Simulation summary

r²SCAN+D3(BJ) run on 1T-PtS2 [P-3m1], +3% biaxial strain in the (10-10) plane finished: directionally averaged hole effective mass (harmonic mean) = 0.507 mₑ, energy relative to the unstrained structure = 11.70 meV atom⁻¹, average in-plane stress (σxx + σyy)/2 (tensile > 0) = 3.269 GPa
HSE06 run on Sc2Hg3Sb4 [P-43m], +2.4% uniaxial strain along [110] finished: calculated minimum direct energy gap = 1.045 eV
PBEsol run on Ru5Ge [Cmmm], +3% shear strain between [001] and [100] finished: D(E) averaged from about 0.2 eV below to about 0.2 eV above EF = 1.073 states/eV per atom, energy relative to the unstrained structure = 7.749 meV atom⁻¹, shearing stress = 6.046 GPa
MEAM (force field) run on Co3Pd5 [P4/mmm], -1.5% biaxial strain in the (001) plane finished: V/N = 13.2 Å³ per atom
HSE06 run on B20-type MnGe, +1.5% uniaxial strain along [001] finished: calculated band gap = 0.00 eV; vs experiment: unstrained MnGe (P213): band gap = 0 eV (a metal, no gap)
SevenNet-0 (machine-learned potential) run on Li4ZrS4 [I-42m] finished: bulk modulus = 24 GPa
PET-OMat-S (machine-learned potential) run on CdZn4S2Se3 [Imm2], -3% biaxial strain in the (100) plane finished: energy relative to the unstrained structure = 14.62 meV atom⁻¹, average in-plane stress (σxx + σyy)/2 (tensile > 0) = -3.368 GPa
HSE06 run on Cs2FeBrF6 [I4/mmm] finished: maximum local spin moment = 4.322 Bohr magnetons
PBEsol run on Au2Ag6Bi [Immm] finished: frequency of the lowest Γ-point optical mode (negative values denote imaginary frequencies) = 41.43 1/cm
r2SCAN run on Sn2GePb5 [Imm2] finished: ΔEf = 0.17 eV atom⁻¹
r2SCAN run on Mg3HgS2Se2 [R3m] finished: electron band mass = 0.20 mₑ
PBEsol run on HfSSe, sheet finished: electron affinity (EA) = 5.03 eV
r2SCAN run on Ni2PdSn4 [R-3m] finished: V/N = 19.1 Å³ per atom
r2SCAN run on CuCd2AlTe4 [I-42m] finished: V/N = 31.0 Å³ per atom
GW (G₀W₀@r²SCAN) run on orthorhombic antiperovskite Ba3GeO, +1.2% shear strain between [001] and [100] finished: calculated band gap = 0.65 eV; vs experiment: Ba3GeO (Pnma): optical gap = 0.58 eV (at an unstated temperature, by diffuse reflectance, on a polycrystal)
PET-OMAD-S (machine-learned potential) run on LuYTl6 [P4/mmm] finished: Hill-averaged shear modulus GH = 15.67 GPa, VRH Young's modulus = 42.63 GPa, elastic stiffness constant C11 = 63.72 GPa, elastic stiffness constant C12 = 45.96 GPa, elastic stiffness constant C13 = 43.70 GPa, elastic stiffness constant C33 = 63.48 GPa
r2SCAN run on NbZr2SiC4 [P3m1] finished: mass density = 5.089 g/cc, mean nearest-neighbour distance = 2.039 Å, a = 3.410 Å, c lattice constant = 11.39 Å, average Zr-site bond length (4 nearest neighbors) = 2.169 Å
optPBE-vdW run on ZrRu2Si3 [I4/mmm] finished: V/N = 16.5 Å³ per atom
PET-OMat-S (machine-learned potential) run on DyAgCu4 [F-43m], +1% biaxial strain in the (111) plane finished: energy relative to the unstrained structure = 1.229 meV atom⁻¹, average in-plane stress (σxx + σyy)/2 (tensile > 0) = 1.295 GPa
PBEsol run on Hf4WMn5 [P4/mmm] finished: DOS spin polarization near EF = -36.82 %, Hill-averaged shear modulus GH = 81.70 GPa, VRH Young's modulus = 215.0 GPa, elastic stiffness constant C11 = 357.2 GPa, elastic stiffness constant C12 = 121.9 GPa, elastic stiffness constant C13 = 112.0 GPa
HSE06 run on BaSiP2O8 [C2/m] finished: a = 7.966 Å, unit-cell edge length b = 4.954 Å, c lattice constant = 7.665 Å, mass density = 3.912 g/cc, mean nearest-neighbour distance = 1.643 Å, conventional-cell β = 94.15 °
PET-OMAD-S (machine-learned potential) run on TiPtPb [F-43m], on the lattice of HfPtPb finished: bulk modulus = 95 GPa
LC-ωPBE run on YLuTi2O7 [C2] finished: calculated minimum direct energy gap = 11.14 eV
HSE06 run on CaAg6Ge2 [P4/mmm], on the lattice of CaAg6Sn2 finished: D(E) averaged from about 0.2 eV below to about 0.2 eV above EF = 0.242 states/eV per atom, Hill-averaged shear modulus GH = 17.54 GPa, VRH Young's modulus = 45.75 GPa, elastic stiffness constant C11 = 73.14 GPa, elastic stiffness constant C12 = 8.97 GPa, elastic stiffness constant C13 = 30.91 GPa
rev-vdW-DF2 run on AsS [Fm-3m] finished: ΔEf = 0.08 eV atom⁻¹; vs experiment: AsS (realgar (β)): formation enthalpy = -33.6 kJ/mol, or -0.174 eV/atom (298 K)
TASK run on Lu2S3 [R-3m] finished: median optical excitation energy = 7.400 eV
r²SCAN+D3(BJ) run on In3Al3S2Te4 [Cm], on the lattice of In3Ga3S2Te4 (remark: doubtful) finished: directionally averaged hole effective mass (harmonic mean) = 0.711 mₑ
optB86b-vdW run on TiHg [P4/nmm] finished: D(E) averaged from about 0.2 eV below to about 0.2 eV above EF = 1.025 states/eV per atom, Fermi velocity averaged over the Fermi surface = 2.895 10⁵ m/s, DOS spin polarization near EF = 22.33 %, maximum local spin moment = 0.281 Bohr magnetons
HSE06 run on orthorhombic ZnSiN2, +4.5% shear strain between [001] and [100] finished: calculated band gap = 4.78 eV
vdW-DF-cx run on AuAgBr5 [C2/m], +1.6% biaxial strain in the (100) plane finished: calculated band gap = 0.00 eV
SG4 run on Ni2PtCu4Al3 [P3m1] finished: V/N = 13.7 Å³ per atom
r2SCAN run on HfTiAs [P-62m], on the lattice of HfTiP finished: mean nearest-neighbour distance = 2.586 Å, average As-site bond length (9 nearest neighbors) = 2.648 Å